Within r²SCAN, Ir3VY2 (space group R-3m, no. 166) (remark: metallic, and in good metals electrons carry most of the heat) is found to have an electronic thermal conductivity LσT at room temperature (Wiedemann–Franz) of 43 W/(m K), a Pugh ratio (K/G) of 2.47, a longitudinal sound velocity of 4.77 km/s, a S-wave velocity VS of 2.44 km/s, a mean acoustic wave velocity of 2.74 km/s, a Debye temperature of 313 K and a κ_min of 0.79 W/(m K). InIr2Sc (space group P4/mmm, no. 123) was studied in r²SCAN (remark: metallic, and in good metals electrons carry most of the heat), where its electronic thermal conductivity LσT at room temperature (Wiedemann–Franz) equals 71 W/(m K), its Pugh ratio (K/G) equals 2.59, its longitudinal sound velocity equals 4.60 km/s, its S-wave velocity VS equals 2.32 km/s, its mean acoustic wave velocity equals 2.61 km/s, its Debye temperature equals 305 K and its κ_min equals 0.79 W/(m K). Within r²SCAN, η-Al2NiTi3N (remark: metallic, and in good metals electrons carry most of the heat) is found to have an electronic thermal conductivity LσT at room temperature (Wiedemann–Franz) of 10 W/(m K), a Pugh ratio (K/G) of 1.31, a longitudinal sound velocity of 8.49 km/s, a S-wave velocity VS of 5.23 km/s, a mean acoustic wave velocity of 5.77 km/s, a Debye temperature of 731 K and a κ_min of 1.9 W/(m K). Within r²SCAN, Mg2B (space group P-3m1) (remark: metallic, and in good metals electrons carry most of the heat) is found to have an electronic thermal conductivity LσT at room temperature (Wiedemann–Franz) of 120 W/(m K), a Pugh ratio (K/G) of 1.52, a longitudinal sound velocity of 7.89 km/s, a S-wave velocity VS of 4.67 km/s, a mean acoustic wave velocity of 5.17 km/s, a Debye temperature of 614 K and a κ_min of 1.5 W/(m K). Within r²SCAN, Zr4SiC3 (space group P63/mmc, no. 194) (remark: metallic, and in good metals electrons carry most of the heat) is found to have an electronic thermal conductivity LσT at room temperature (Wiedemann–Franz) of 25 W/(m K), a Pugh ratio (K/G) of 1.39, a longitudinal sound velocity of 7.76 km/s, a S-wave velocity VS of 4.70 km/s, a mean acoustic wave velocity of 5.20 km/s, a Debye temperature of 632 K and a κ_min of 1.6 W/(m K). ZnRh2Sr (space group R-3m, no. 166) was studied in r²SCAN (remark: metallic, and in good metals electrons carry most of the heat), where its electronic thermal conductivity LσT at room temperature (Wiedemann–Franz) equals 18 W/(m K), its Pugh ratio (K/G) equals 2.58, its longitudinal sound velocity equals 4.27 km/s, its S-wave velocity VS equals 2.16 km/s, its mean acoustic wave velocity equals 2.42 km/s, its Debye temperature equals 256 K and its κ_min equals 0.60 W/(m K). Within r2SCAN+rVV10, BaYTe2 (space group R-3m) (remark: metallic, and in good metals electrons carry most of the heat) is found to have a r²SCAN Wiedemann-Franz electronic thermal conductivity κel at room temperature of 25 W/(m K), a Pugh ratio (K/G) of 1.80, a longitudinal sound velocity of 3.82 km/s, a S-wave velocity VS of 2.16 km/s, a mean acoustic wave velocity of 2.40 km/s, a Debye temperature of 219 K and a κ_min of 0.43 W/(m K). Ru5Si3 (space group Pbam) was studied in r²SCAN (remark: metallic, and in good metals electrons carry most of the heat), where its electronic thermal conductivity LσT at room temperature (Wiedemann–Franz) equals 9.7 W/(m K), its Pugh ratio (K/G) equals 2.20, its longitudinal sound velocity equals 6.73 km/s, its S-wave velocity VS equals 3.58 km/s, its mean acoustic wave velocity equals 4.00 km/s, its Debye temperature equals 508 K and its κ_min equals 1.4 W/(m K). ZrPd2Pt (space group Cmcm) was studied in r²SCAN (remark: metallic, and in good metals electrons carry most of the heat), where its κe at room temperature (Wiedemann–Franz, PBEsol) equals 43 W/(m K), its Pugh ratio (K/G) equals 2.59, its longitudinal sound velocity equals 4.87 km/s, its S-wave velocity VS equals 2.46 km/s, its mean acoustic wave velocity equals 2.76 km/s, its Debye temperature equals 325 K and its κ_min equals 0.85 W/(m K). La2PdCu (space group Amm2) was studied in r²SCAN (remark: metallic, and in good metals electrons carry most of the heat), where its electronic thermal conductivity LσT at room temperature (Wiedemann–Franz) equals 12 W/(m K), its Pugh ratio (K/G) equals 4.94, its longitudinal sound velocity equals 3.18 km/s, its S-wave velocity VS equals 1.27 km/s, its mean acoustic wave velocity equals 1.44 km/s, its Debye temperature equals 146 K and its κ_min equals 0.37 W/(m K). CaLaNi (space group Cmcm) was studied in r²SCAN (remark: metallic, and in good metals electrons carry most of the heat), where its electronic thermal conductivity LσT at room temperature (Wiedemann–Franz) equals 12 W/(m K), its Pugh ratio (K/G) equals 2.75, its longitudinal sound velocity equals 3.21 km/s, its S-wave velocity VS equals 1.59 km/s, its mean acoustic wave velocity equals 1.79 km/s, its Debye temperature equals 172 K and its κ_min equals 0.37 W/(m K). hexagonal nickel nitride was studied in r²SCAN (remark: metallic, and in good metals electrons carry most of the heat), where its electronic thermal conductivity LσT at room temperature (Wiedemann–Franz) equals 26 W/(m K), its Pugh ratio (K/G) equals 2.80, its longitudinal sound velocity equals 6.32 km/s, its S-wave velocity VS equals 3.11 km/s, its mean acoustic wave velocity equals 3.49 km/s, its Debye temperature equals 489 K and its κ_min equals 1.5 W/(m K). BaNi2P4 (space group Immm) was studied in r²SCAN (remark: metallic, and in good metals electrons carry most of the heat), where its electronic thermal conductivity LσT at room temperature (Wiedemann–Franz) equals 33 W/(m K), its Pugh ratio (K/G) equals 1.95, its longitudinal sound velocity equals 5.95 km/s, its S-wave velocity VS equals 3.28 km/s, its mean acoustic wave velocity equals 3.66 km/s, its Debye temperature equals 419 K and its κ_min equals 1.0 W/(m K). Within r²SCAN, ZnIrY2 (space group P21/m, no. 11) (remark: metallic, and in good metals electrons carry most of the heat) is found to have an electronic thermal conductivity LσT at room temperature (Wiedemann–Franz) of 15 W/(m K), a Pugh ratio (K/G) of 3.56, a longitudinal sound velocity of 3.81 km/s, a S-wave velocity VS of 1.72 km/s, a mean acoustic wave velocity of 1.94 km/s, a Debye temperature of 206 K and a κ_min of 0.51 W/(m K). Within r²SCAN, Al2ZnTi3 (space group P4/mmm, no. 123) (remark: metallic, and in good metals electrons carry most of the heat) is found to have a κe at room temperature (Wiedemann–Franz, PBEsol) of 29 W/(m K), a Pugh ratio (K/G) of 1.55, a longitudinal sound velocity of 6.92 km/s, a S-wave velocity VS of 4.08 km/s, a mean acoustic wave velocity of 4.52 km/s, a Debye temperature of 535 K and a κ_min of 1.3 W/(m K). Within r²SCAN, ScCaGe2 (space group Amm2, no. 38) (remark: metallic, and in good metals electrons carry most of the heat) is found to have an electronic thermal conductivity LσT at room temperature (Wiedemann–Franz) of 15 W/(m K), a Pugh ratio (K/G) of 1.43, a longitudinal sound velocity of 5.49 km/s, a S-wave velocity VS of 3.30 km/s, a mean acoustic wave velocity of 3.65 km/s, a Debye temperature of 390 K and a κ_min of 0.87 W/(m K). Hf2CN (space group P4/mmm) was studied in r²SCAN (remark: metallic, and in good metals electrons carry most of the heat), where its electronic thermal conductivity LσT at room temperature (Wiedemann–Franz) equals 60 W/(m K), its Pugh ratio (K/G) equals 1.30, its longitudinal sound velocity equals 6.39 km/s, its S-wave velocity VS equals 3.94 km/s, its mean acoustic wave velocity equals 4.35 km/s, its Debye temperature equals 565 K and its κ_min equals 1.5 W/(m K). InZrRh2 (space group I4/mmm, no. 139) was studied in r²SCAN (remark: metallic, and in good metals electrons carry most of the heat), where its electronic thermal conductivity LσT at room temperature (Wiedemann–Franz) equals 52 W/(m K), its Pugh ratio (K/G) equals 2.42, its longitudinal sound velocity equals 5.29 km/s, its S-wave velocity VS equals 2.73 km/s, its mean acoustic wave velocity equals 3.06 km/s, its Debye temperature equals 355 K and its κ_min equals 0.91 W/(m K). Within r²SCAN, Zr2Zn2In (space group Cmmm) (remark: metallic, and in good metals electrons carry most of the heat) is found to have an electronic thermal conductivity LσT at room temperature (Wiedemann–Franz) of 20 W/(m K), a Pugh ratio (K/G) of 1.67, a longitudinal sound velocity of 5.12 km/s, a S-wave velocity VS of 2.95 km/s, a mean acoustic wave velocity of 3.28 km/s, a Debye temperature of 367 K and a κ_min of 0.87 W/(m K). Within r²SCAN, Sc4SiSeS2 (space group P2/m) (remark: metallic, and in good metals electrons carry most of the heat) is found to have an electronic thermal conductivity LσT at room temperature (Wiedemann–Franz) of 32 W/(m K), a Pugh ratio (K/G) of 1.49, a longitudinal sound velocity of 6.74 km/s, a S-wave velocity VS of 4.01 km/s, a mean acoustic wave velocity of 4.44 km/s, a Debye temperature of 494 K and a κ_min of 1.1 W/(m K). Within r²SCAN, VTa2B4 (space group Immm, no. 71) (remark: metallic, and in good metals electrons carry most of the heat) is found to have an electronic thermal conductivity LσT at room temperature (Wiedemann–Franz) of 55 W/(m K), a Pugh ratio (K/G) of 1.33, a longitudinal sound velocity of 7.31 km/s, a S-wave velocity VS of 4.48 km/s, a mean acoustic wave velocity of 4.94 km/s, a Debye temperature of 687 K and a κ_min of 2.0 W/(m K). Within r²SCAN, Pd4La3Si4 (space group Immm, no. 71) (remark: metallic, and in good metals electrons carry most of the heat) is found to have an electronic thermal conductivity LσT at room temperature (Wiedemann–Franz) of 11 W/(m K), a Pugh ratio (K/G) of 2.85, a longitudinal sound velocity of 4.78 km/s, a S-wave velocity VS of 2.34 km/s, a mean acoustic wave velocity of 2.63 km/s, a Debye temperature of 286 K and a κ_min of 0.70 W/(m K). As measured, it has a Debye temperature of 280 K (polycrystal, calorimetric, normal-state heat capacity). Within r²SCAN, AuPdNiTi (space group I-4m2, no. 119) (remark: metallic, and in good metals electrons carry most of the heat) is found to have an electronic thermal conductivity LσT at room temperature (Wiedemann–Franz) of 66 W/(m K), a Pugh ratio (K/G) of 2.77, a longitudinal sound velocity of 4.91 km/s, a S-wave velocity VS of 2.42 km/s, a mean acoustic wave velocity of 2.72 km/s, a Debye temperature of 333 K and a κ_min of 0.92 W/(m K). Within r²SCAN, Sn2In3RhLa3 (space group P-62m, no. 189) (remark: metallic, and in good metals electrons carry most of the heat) is found to have a κe at room temperature (Wiedemann–Franz, PBEsol+SOC) of 16 W/(m K), a Pugh ratio (K/G) of 1.55, a longitudinal sound velocity of 3.95 km/s, a S-wave velocity VS of 2.33 km/s, a mean acoustic wave velocity of 2.58 km/s, a Debye temperature of 257 K and a κ_min of 0.53 W/(m K). NiCoW2P4 (space group P-3m1, no. 164) was studied in r²SCAN (remark: metallic, and in good metals electrons carry most of the heat), where its electronic thermal conductivity LσT at room temperature (Wiedemann–Franz) equals 22 W/(m K), its Pugh ratio (K/G) equals 1.63, its longitudinal sound velocity equals 6.43 km/s, its S-wave velocity VS equals 3.74 km/s, its mean acoustic wave velocity equals 4.15 km/s, its Debye temperature equals 522 K and its κ_min equals 1.4 W/(m K). Cu3Si (space group Pm-3m) was studied in r²SCAN (remark: metallic, and in good metals electrons carry most of the heat), where its electronic thermal conductivity LσT at room temperature (Wiedemann–Franz) equals 140 W/(m K), its Pugh ratio (K/G) equals 2.46, its longitudinal sound velocity equals 5.69 km/s, its S-wave velocity VS equals 2.92 km/s, its mean acoustic wave velocity equals 3.27 km/s, its Debye temperature equals 430 K and its κ_min equals 1.2 W/(m K). Within r²SCAN, Cu4Ho3Ge4 (space group Immm, no. 71) (remark: metallic, and in good metals electrons carry most of the heat) is found to have an electronic thermal conductivity LσT at room temperature (Wiedemann–Franz) of 35 W/(m K), a Pugh ratio (K/G) of 1.45, a longitudinal sound velocity of 4.82 km/s, a S-wave velocity VS of 2.89 km/s, a mean acoustic wave velocity of 3.20 km/s, a Debye temperature of 369 K and a κ_min of 0.89 W/(m K). Within r²SCAN, SnGaMgY (space group Pmmm, no. 47) (remark: metallic, and in good metals electrons carry most of the heat) is found to have a κe at room temperature (Wiedemann–Franz, PBEsol) of 48 W/(m K), a Pugh ratio (K/G) of 1.68, a longitudinal sound velocity of 4.44 km/s, a S-wave velocity VS of 2.56 km/s, a mean acoustic wave velocity of 2.84 km/s, a Debye temperature of 300 K and a κ_min of 0.67 W/(m K). Au3Sc2Ca (space group P4/mmm, no. 123) was studied in r²SCAN (remark: metallic, and in good metals electrons carry most of the heat), where its electronic thermal conductivity LσT at room temperature (Wiedemann–Franz) equals 32 W/(m K), its Pugh ratio (K/G) equals 2.72, its longitudinal sound velocity equals 3.70 km/s, its S-wave velocity VS equals 1.84 km/s, its mean acoustic wave velocity equals 2.07 km/s, its Debye temperature equals 224 K and its κ_min equals 0.55 W/(m K). Ni3CoSi8 (space group Pm-3m, no. 221) was studied in r²SCAN (remark: metallic, and in good metals electrons carry most of the heat), where its electronic thermal conductivity LσT at room temperature (Wiedemann–Franz) equals 93 W/(m K), its Pugh ratio (K/G) equals 2.07, its longitudinal sound velocity equals 7.65 km/s, its S-wave velocity VS equals 4.14 km/s, its mean acoustic wave velocity equals 4.62 km/s, its Debye temperature equals 589 K and its κ_min equals 1.6 W/(m K). Within r²SCAN, W5Ta3 (space group Im-3m, no. 229) (remark: metallic, and in good metals electrons carry most of the heat) is found to have an electronic thermal conductivity LσT at room temperature (Wiedemann–Franz) of 180 W/(m K), a Pugh ratio (K/G) of 2.69, a longitudinal sound velocity of 4.74 km/s, a S-wave velocity VS of 2.36 km/s, a mean acoustic wave velocity of 2.65 km/s, a Debye temperature of 310 K and a κ_min of 0.81 W/(m K). Within r²SCAN, Al4Ta2Sc (space group I4/mmm, no. 139) (remark: metallic, and in good metals electrons carry most of the heat) is found to have an electronic thermal conductivity LσT at room temperature (Wiedemann–Franz) of 37 W/(m K), a Pugh ratio (K/G) of 1.46, a longitudinal sound velocity of 6.05 km/s, a S-wave velocity VS of 3.62 km/s, a mean acoustic wave velocity of 4.01 km/s, a Debye temperature of 458 K and a κ_min of 1.1 W/(m K).